barium gadolinium niobate (I4/m)
functional: revPBE
average volume per atom: 15.9 Å³ per atom
expt.: volume = 15.33 Å³/atom (diffraction)

BiAgP$_2$Se$_6$ (R$\bar{3}$)
functional: r2SCAN meta-GGA
crystal cohesive energy: 2.96 eV per atom

half-Heusler titanium nickel stannide
functional: rev-vdW-DF2
bulk modulus: 130 GPa
expt.: bulk modulus = 124.9 GPa

calcium aluminum tungsten oxide Ca$_4$Al$_6$WO$_{16}$ (I$\bar{4}$3m)
functional: revTPSS
bulk modulus: 84 GPa
expt.: Ca4Al6WO16 (sodalite type): bulk modulus = 59 GPa

cubic barium difluoride
functional: revPBE
a-axis lattice constant: 6.331 Å
expt.: a = 6.2 Å

beta-strontium carbodiimide
functional: HSE06+D3
a-axis lattice constant: 3.931 Å
lattice parameter c: 15.021 Å
expt.: a = 3.973, c = 15.028 Å (293 K, diffraction)

full-Heusler VRu$_2$Si
functional: RPBE
a-axis lattice constant: 5.965 Å

orthorhombic potassium chlorate(VII)
functional: DFT-LDA
remark: of the electrons alone, at long wavelengths
optical refractive index: 1.56
optical anisotropy Δn: 0.00370
expt.: refractive index = 1.4737 (orthorhombic)

hexagonal praseodymium sesquioxide
functional: r2SCANh
formation energy per atom: -3.58 eV per atom
expt.: formation enthalpy = -3.784 eV/atom (La2O3 type, 298 K)

lead copper oxide PbCu$_2$O$_2$ (C2/c)
functional: r2SCANh
average volume per atom: 15.1 Å³ per atom
expt.: volume = 15.08 Å³/atom (diffraction)

KSb5S8 (Pc)
functional: vdW-DF2
average volume per atom: 30.0 Å³ per atom

scheelite-type zirconium orthogermanate
functional: MS2
average volume per atom: 10.5 Å³ per atom
expt.: volume = 10.41 Å³/atom (diffraction)

D022 niobium trialuminide
functional: DFT-LDA
formation energy per atom: -0.43 eV per atom

chalcopyrite copper indium selenide
functional: RPBE
a-axis lattice constant: 5.946 Å
lattice parameter c: 11.964 Å
expt.: a = 5.785, c = 11.57 Å (chalcopyrite, 298 K)

Co2B (I4/mcm)
functional: r2SCAN-L
site-resolved spin magnetic moment of Co: 1.28 μB
expt.: ordered moment = 0.8 μB (tetragonal CuAl2-type, for Co)

Mg48Si34O85(OH)62 (Pm)
functional: DFT-LDA
bulk modulus: 76 GPa

α-titanium aluminium carbide 312
functional: r2SCAN+rVV10
average volume per atom: 12.6 Å³ per atom

PbBrF (P4/nmm)
functional: revTPSS
bulk modulus: 43 GPa

cubic Laves phase Ir$_2$Nd
functional: revTPSS
average volume per atom: 18.2 Å³ per atom
expt.: volume = 18.33 Å³/atom (diffraction)

Cu$_3$Bi$_6$S$_{10}$I (Pnma)
functional: HSEsol
a-axis lattice constant: 17.303 Å
unit cell dimension b: 3.959 Å
lattice parameter c: 27.127 Å
expt.: a = 17.476, b = 4.008, c = 27.391 Å (296 K, diffraction, on the paper's own axes)

osmium digermanide (C2/m)
functional: vdW-DF-cx
formation energy per atom: -0.11 eV per atom

cubic praseodymium dihydride
functional: r2SCAN+D4
formation energy per atom: -0.77 eV per atom
expt.: formation enthalpy = -200 kJ/mol (single crystal, 298 K)

copper niobium oxide CuNb$_3$O$_8$ (P2$_1$/c)
functional: r2SCAN meta-GGA
average volume per atom: 11.6 Å³ per atom
expt.: volume = 11.67 Å³/atom (diffraction)

WAl$_4$ intermetallic (Cm)
functional: MACE-MPA-0 (a learned potential that was trained on PBE), at its own relaxed structure and not DFT's
average volume per atom: 15.9 Å³ per atom

gadolinium calcium oxoborate (Cm)
functional: vdW-DF3-opt2
formation energy per atom: -3.18 eV per atom

211 MAX phase vanadium aluminium carbide
functional: rVV10
elastic constant C$_{33}$: 324 GPa
elastic constant C$_{44}$: 149 GPa
elastic constant C$_{66}$: 126 GPa

NbS$_2$Cl$_2$ (C2/m)
functional: MS2
average volume per atom: 24.0 Å³ per atom
expt.: volume = 21.75 Å³/atom (diffraction)

fluorite-type SrCl2 (Fm-3m)
functional: revPBE+D3
a-axis lattice constant: 6.981 Å
expt.: a = 6.98 Å (C1 (fluorite or antifluorite type))

Zn$_2$MoO$_7$Te (P2$_1$)
functional: PBE+U
formation energy per atom: -1.73 eV per atom

CoSn-type PbRh
functional: DFT (PBE)
formation energy per atom: -0.07 eV per atom
expt.: formation enthalpy = -0.171 eV/atom (high-temperature direct synthesis calorimetry)

Zr$_5$Pb$_3$ intermetallic (P6$_3$/mcm)
functional: rVV10
a-axis lattice constant: 8.714 Å
lattice parameter c: 5.909 Å
expt.: a = 8.529, c = 5.864 Å (D8_8)

Y$_5$Pb$_3$ intermetallic (P6$_3$/mcm)
functional: vdW-DF-cx
magnetization M: 0.00 μB/atom